| Crystal | Space group | experimental value | Functional | Isotropic modulus of rigidity [GPa] | Polycrystalline elastic modulus E [GPa] | Orientation-averaged Poisson's ratio | C11 [GPa] | C12 [GPa] | C13 [GPa] |
|---|---|---|---|---|---|---|---|---|---|
| α-Al2O3 | - | shear modulus = 162 GPa (α (corundum), ceramic, 99.9% pure), Young's modulus = 401.2 GPa (dynamic measurement), Poisson's ratio = 0.24 (corundum), C11 = 496 GPa (α, single crystal), C12 = 162.6 GPa (sapphire, single crystal), C13 = 116 GPa (trigonal (rhombohedral), single crystal) | PBE0 | 164 | 405 | 0.238 | 500 | 166 | 122 |
| alpha-BiB3O6 | C2 | - | BEEF-vdW | 26.4 | 67.6 | 0.282 | 167 | 68.5 | 58.1 |
| cubic EuTiO3 | - | Young's modulus = 280 GPa (from the resonant ultrasound elastic moduli of Li et al.), C11 = 307.2 GPa (cubic perovskite, single crystal, 288 K, resonant ultrasound spectroscopy), C12 = 107.1 GPa (at 288 K, by resonant ultrasound spectroscopy, on a single crystal) | GGA-PBE | 99.9 | 252 | 0.262 | 326 | 102 | 102 |
| rutile NiF2 | - | shear modulus = 45.9 GPa (rutile, 300 K, Hill average from single-crystal elastic constants, ultrasonic pulse), Poisson's ratio = 0.331 (rutile, 300 K, Hill average from single-crystal elastic constants, ultrasonic pulse), C11 = 145 GPa (300 K, ultrasonic pulse superposition), C12 = 110.4 GPa (300 K, ultrasonic pulse superposition), C13 = 90.9 GPa (300 K, ultrasonic pulse superposition) | rev-vdW-DF2 | 37.8 | 102 | 0.353 | 133 | 111 | 89.5 |
| CoS2 | Pa-3 | - | B3LYP | 59.5 | 135 | 0.132 | 241 | 29.6 | 28.4 |
| rock-salt AgCl | - | shear modulus = 8.03 GPa (isotropic average of measured elastic constants), Young's modulus = 20 GPa, Poisson's ratio = 0.41 (cerargyrite), C11 = 60.1 GPa (NaCl type, single crystal, 298 K), C12 = 36 GPa (single crystal, 298 K) | RPBE | 3.95 | 11.3 | 0.436 | 31.8 | 28.6 | 28.6 |
| cubic perovskite RbCaF3 | - | shear modulus = 27.28 GPa (perovskite, 298 K, Hill average of measured single-crystal constants, ultrasonic pulse), Poisson's ratio = 0.27 (cubic perovskite, 298 K, Hill average of measured single-crystal elastic constants, ultrasonic pulse) | revPBE | 23.9 | 60.0 | 0.254 | 83.2 | 19.4 | 19.4 |
| barium boride (BaB6) | Pm-3m, #221 | Young's modulus = 385 GPa (298 K) | B3LYP | 133 | 305 | 0.148 | 380 | 27.2 | 27.2 |
| YNi2B2C | I4/mmm, #139 | C11 = 294 GPa (300 K, ultrasound), C12 = 145 GPa (300 K, time of flight), C13 = 125 GPa (single crystal, 300 K, resonant ultrasound spectroscopy) | rev-vdW-DF2 | 75.7 | 201 | 0.324 | 287 | 142 | 144 |
| bromellite (BeO) | - | shear modulus = 145 GPa (ceramic, sample density 2.84 g/cm3, not fully dense), Young's modulus = 345 GPa (ceramic, 99.5% pure), Poisson's ratio = 0.26 (hexagonal, ceramic, 99.5% pure), C11 = 470 GPa (bromellite), C12 = 126.5 GPa (bromellite, single crystal), C13 = 88 GPa (bromellite) | SCAN | 167 | 404 | 0.205 | 466 | 128 | 90.4 |
| Ca3Ga3TaSi2O14 | P321, #150 | C11 = 152 GPa (langasite type, single crystal, 298 K, resonance-antiresonance), C12 = 74.6 GPa (296 K, at constant electric field), C13 = 85.5 GPa (impedance and pulse-echo) | vdW-DF3-opt2 | 37.5 | 101 | 0.345 | 153 | 75.9 | 78.1 |
| AlB2-type CrB2 | - | shear modulus = 175 GPa (single crystal, 300 K, rectangular parallelepiped resonance), Young's modulus = 540 GPa, Poisson's ratio = 0.207 (300 K, Hill average of measured elastic constants), C11 = 583.7 GPa (single crystal, 300 K, rectangular parallelepiped resonance), C12 = 117.3 GPa (single crystal, 300 K, rectangular parallelepiped resonance), C13 = 119.7 GPa (single crystal, 300 K, rectangular parallelepiped resonance) | HSEsol | 222 | 518 | 0.166 | 677 | 120 | 95.1 |
| zincochromite (ZnCr2O4) | - | - | HSEsol | 84.1 | 223 | 0.327 | 302 | 171 | 171 |
| B2 TiCo | Pm-3m | shear modulus = 54 GPa, Young's modulus = 143 GPa, C11 = 203 GPa (rectangular parallelepiped resonance), C12 = 129 GPa (rectangular parallelepiped resonance) | optB86b-vdW | 61.8 | 166 | 0.339 | 248 | 133 | 133 |
| coulsonite (FeV2O4) | - | - | RPBE | 38.7 | 108 | 0.393 | 205 | 150 | 150 |
| Hf2SnC MAX phase | - | Young's modulus = 237 GPa (211 MAX phase) | SCAN | 94.0 | 234 | 0.246 | 263 | 75.8 | 109 |
| ferroelectric NaNO2 | - | - | HSE06+D3 | 13.6 | 35.6 | 0.311 | 38.7 | 25.1 | 12.0 |
| rock-salt BaS | - | - | BEEF-vdW | 24.2 | 60.4 | 0.249 | 87.6 | 16.2 | 16.2 |
| cobalt phosphide (CoP3) | Im-3, #204 | - | revPBE+D3 | 126 | 303 | 0.203 | 352 | 79.0 | 79.0 |
| barium manganese fluoride (BaMnF4) | Cmc2_1, #36 | - | r²SCAN | 23.3 | 61.5 | 0.322 | 140 | 40.8 | 59.7 |
| BiCuOSe | P4/nmm | Young's modulus = 78.8 GPa (polycrystal, 298 K, ultrasonic pulse echo), Poisson's ratio = 0.25 | revPBE+D3 | 39.2 | 103 | 0.311 | 156 | 73.5 | 68.1 |
| rutile ZnF2 | - | shear modulus = 39.4 GPa, Poisson's ratio = 0.334 (rutile, 296 K, Hill average from single-crystal elastic constants, ultrasonic pulse), C11 = 125.5 GPa, C12 = 91.8 GPa, C13 = 83 GPa | MS2 | 37.9 | 102 | 0.352 | 134 | 96.1 | 98.0 |
| intermetallic CeRhIn5 | P4/mmm, #123 | C11 = 146.7 GPa (tetragonal HoCoGa5 type, single crystal, 300 K, resonant ultrasound spectroscopy), C12 = 45.8 GPa (tetragonal HoCoGa5 type, single crystal, 300 K, resonant ultrasound spectroscopy), C13 = 54 GPa (tetragonal HoCoGa5 type, single crystal, 300 K, resonant ultrasound spectroscopy) | LAK | 38.8 | 96.0 | 0.238 | 116 | 27.0 | 36.7 |
| KNbO3 | Pm-3m | C11 = 255 GPa (cubic, high-temperature cubic phase), C12 = 80 GPa (cubic, high-temperature cubic phase) | GGA-PBEsol | 120 | 297 | 0.240 | 418 | 76.6 | 76.6 |
| Be4Si2O7(OH)2 | Cmc21 | - | r2SCANh | 80.6 | 179 | 0.111 | 232 | 7.9 | 25.3 |
| cubic InP | F-43m, #216 | shear modulus = 34 GPa, Young's modulus = 95 GPa (polycrystal), Poisson's ratio = 0.369 (zincblende, single crystal, 300 K, stress and transverse strain within {111} plane, from measured elastic constants, ultrasonic wave velocities), C11 = 101.1 GPa, C12 = 57.6 GPa (single crystal, 298 K) | vdW-DF3-opt2 | 30.7 | 79.1 | 0.290 | 89.1 | 49.5 | 49.5 |
| C14 TiCr2 | P6_3/mmc, #194 | - | MS2 | 69.0 | 187 | 0.356 | 335 | 156 | 161 |
| lithium nitride (LiN3) | C2/m, #12 | - | r²SCAN | 17.6 | 45.7 | 0.301 | 68.4 | 20.3 | 14.3 |
| barium manganese phosphide (BaMn2P2) | I4/mmm, #139 | - | r2SCAN+D4 | 37.7 | 92.4 | 0.226 | 128 | 15.4 | 32.0 |
| copper chromium oxide (CuCrO2) | R-3m, #166 | C11 = 242 GPa (experimental value quoted from Aktas et al.) | vdW-DF3-opt2 | 51.4 | 139 | 0.351 | 192 | 75.4 | 146 |
| SmAlO3 perovskite | - | shear modulus = 123 GPa (perovskite, isotropic aggregate) | revPBE+D3 | 116 | 289 | 0.240 | 289 | 100 | 109 |
| orthorhombic perovskite SmScO3 | - | - | revPBE | 78.1 | 200 | 0.280 | 280 | 104 | 109 |